| formula | space group | case | theory | remark | result | measured |
|---|---|---|---|---|---|---|
| MgCdPb2P4 | I-4, no. 82 | - | PBEsol | - | lowest zone-centre optic mode frequency (negative when imaginary) 51.55 cm⁻¹ | - |
| 4H-germanium | P63/mmc, no. 194 | +3.6% biaxial strain in the (11-20) plane | LDA | - | volume 23.5 Å^3/atom | unstrained Ge (Fd-3m): volume = 22.64 Å³/atom (298 K, diffraction) |
| Al2Ir | P4/mmm, no. 123 | - | PET-OMAD-S (machine-learned potential) | - | Hill-averaged shear modulus G_H 76.34 GPa; E_VRH 195.7 GPa; highest Γ-point phonon frequency of the simulation cell 463.4 cm⁻¹; VRH Poisson's ratio 0.282; aggregate compressional wave velocity V_P 5.578 km s⁻¹; polycrystalline shear wave velocity 3.074 km s⁻¹ | - |
| ordered Mg0.25Cd0.75Te | I-42m, no. 121 | - | LDA | - | volume 32.5 Å^3/atom | - |
| L21 Cu2ZnAl | - | - | OFR2 | - | D(E) averaged from about 0.2 eV below to about 0.2 eV above E_F 0.175 states/eV per atom; average Fermi velocity 13.91 10⁵ m/s | - |
| Al8As7N | F-43m, no. 216 | - | HSE06 | doubtful: it includes the strain energy of another functional's geometry | formation energy per atom -0.57 eV atom⁻¹ | - |
| NiAuTe | F-43m | - | PET-OMat-S (machine-learned potential) | - | lowest zone-centre optic mode frequency (negative when imaginary) 83.39 cm⁻¹ | - |
| AgZn2AlS2O2 | Fmm2 | - | r2SCAN+D4 | - | m_e* 0.24 mₑ | - |